Computed values

Na2Be2SbAs (P-3m1), 2/2 SL; r2SCAN+D3(BJ); enthalpy of formation: -0.37 eV/atom
L12-ordered CrPt3; BEEF-vdW; total magnetic moment per atom: 0.70 μB/atom [measured: net moment = 0.63 μB/atom (from the magnetisation, on an annealed alloy)]
Au-Mn-Cu compound Au8MnCu3 (C2/m); HSE06; calculated Eg: 0.00 eV
Sr-Ni-Au-Zn compound SrNiAuZn2 (Cmcm); PBEsol+DMFT; largest paramagnetic-state d-shell local moment at long times: 0.051 Bohr magnetons; max. d-shell μ_inst: 0.871 Bohr magnetons; effective mass enhancement: 1.119
PbCd4Se5 (lead cadmium selenide) (Imm2); LMBJ; directionally averaged hole effective mass (harmonic mean): 2.184 m_e
Sc3In3TiSe8 (scandium indium titanium selenide) (R-3m); PBEsol; bulk modulus B: 40 GPa
Sn2GeC5 (Pm); PET-MAD-S 1.6 (machine-learned potential); lowest q = 0 optical phonon frequency ν_opt (minus sign if imaginary): 63.05 cm⁻¹
Hf3TaN4 (hafnium tantalum nitride) (P-6m2); MACE-MPA-0 (machine-learned potential); atomic volume: 11.4 Å³/atom